Computed values

With HSEsol, we obtain for Ca3ZnAl3In2 in P-62m a calculated bandgap energy of 0.00 eV.
With HSE12, we obtain for NaLi₂P in No. 225 a calculated bandgap energy of 2.35 eV.
Calculations on MgNbPt2 in P4/mmm with DFT (LDA) yield a calculated bandgap energy of 0.00 eV.
Calculations on KGeP in No. 186 with DFT (r2SCAN) yield a calculated bandgap energy of 1.04 eV.
Calculations on ZnSiN2 in P3m1 (+1.5% uniaxial strain along [11-20], other dimensions held) with LDA+U yield a calculated bandgap energy of 0.98 eV.
With r2SCAN+rVV10, we obtain for WTiMo₂Te₈ in No. 25 (at 0.5 GPa) a calculated bandgap energy of 0.00 eV.
With B1WC, we obtain for SrCu₂O₂ in No. 141 (+1% uniaxial strain along [001]) a calculated bandgap energy of 3.07 eV. Measurements on unstrained SrCu2O2 (tetragonal, I41/amd) find an optical gap of 3.3 eV (direct, approximate).
Calculations on CdAl₂S₄ (cadmium thioaluminate) in No. 111 with MS2 yield a calculated bandgap energy of 2.91 eV. Measurements on CdAl2S4 (I-4) find a band gap of 3.82 eV (single crystal, 295 K, transmittance and reflectance).
Calculations on TiWN2 in Pmm2 with hybrid DFT (HSE06) yield a calculated bandgap energy of 0.00 eV.
Calculations on MgRhCu₂ in No. 119 (on the lattice of MgAgCu2) with mTASK yield a calculated bandgap energy of 0.00 eV.
Calculations on ordered Al₀.₅In₀.₅Sc in No. 123 with hybrid DFT (HSE06) yield a calculated bandgap energy of 0.00 eV.
With hybrid DFT (HSE06), we obtain for ZrPd₂Cu in No. 139 (on the lattice of ZrPd2Au) a calculated bandgap energy of 0.00 eV.
Calculations on BiTlSe3 in R3m (on the lattice of BiInSe3) with r2SCAN+D3(BJ) yield a calculated bandgap energy of 0.37 eV.
Calculations on Zn₂TaN₃ in No. 36 with AM05 yield a calculated bandgap energy of 2.28 eV. When Zn2TaN3 (alloy, P63mc) is measured, the band gap is 2.4 eV (film, UV-Vis absorption).
With hybrid DFT (HSE06), we obtain for Ge₄SnSSe₄ in No. 160 a calculated bandgap energy of 0.58 eV.
Calculations on beta-magnesium silicide (-1% biaxial strain in the (111) plane) with sX-LDA yield a calculated bandgap energy of 0.22 eV. Experiment gives unstrained Mg2Si (cubic, Fm-3m) a band gap of 0.77 eV.
With DFT (LDA), we obtain for V₈Pd in No. 139 (at 4.5 GPa) a calculated bandgap energy of 0.00 eV.
Calculations on Nb₈Ag in No. 139 with WC yield a calculated bandgap energy of 0.00 eV.
Calculations on TaWCSe₂ in No. 156 with HISS yield a calculated bandgap energy of 0.00 eV.
With r2SCAN+SOC, we obtain for Si4GeSn3 in P2 (+1.2% uniaxial strain along [001]) a calculated bandgap energy of 0.00 eV.
Calculations on NbW2MoC4 in Cmm2 with HSE12s+SOC yield a calculated bandgap energy of 0.00 eV.
With mBEEF, we obtain for BaIrNiCu in No. 160 (-0.8% biaxial strain in the (0001) plane) a calculated bandgap energy of 0.00 eV.
With hybrid DFT (HSE06), we obtain for NbV₅ in No. 65 a calculated bandgap energy of 0.00 eV.
Calculations on Fr₂Na₃Cl₅ in No. 12 with DD-r2SCANH yield a calculated bandgap energy of 7.81 eV.